compound & space group & system & theory & calculated energy gap [eV] & observed \\
\hline
Nb$_{2}$ZrHfO$_{8}$ & I$\bar{4}$, no. 82 & - & DFT-PBEsol & 0.00 & - \\
CdHf$_{2}$ & I4/mmm, no. 139 & - & DFT (LDA) & 0.00 & - \\
tetragonal PTO & P4mm, no. 99 & - & GW (G0W0@PBE) & 3.49 & - \\
NiMnSe$_{2}$ & R3m, no. 160 & same cell size and shape as MnNiTe$_{2}$ & rev-vdW-DF2 & 0.00 & - \\
Co3PdSi4 & R3 & -2% biaxial strain in the (10-10) plane & DFT-PBEsol & 0.00 & - \\
Sn$_{2}$Si$_{5}$Ge$_{7}$ & Imm2, no. 44 & ordering with Imm2 symmetry, 43% of pairs unlike & GFN1-xTB (tight binding) & 0.16 & - \\
LiLaPbP2 & Pmmm & -0.75% biaxial strain in the (001) plane & vdW-DF-cx & 0.00 & - \\
trirutile-type magnesium tantalate & - & under 12 GPa & GLLB-SC & 5.50 & MgTa2O6 (P42/mnm): optical gap 4.28 eV (at an unstated temperature, from the absorption edge in transmission, on a single crystal) \\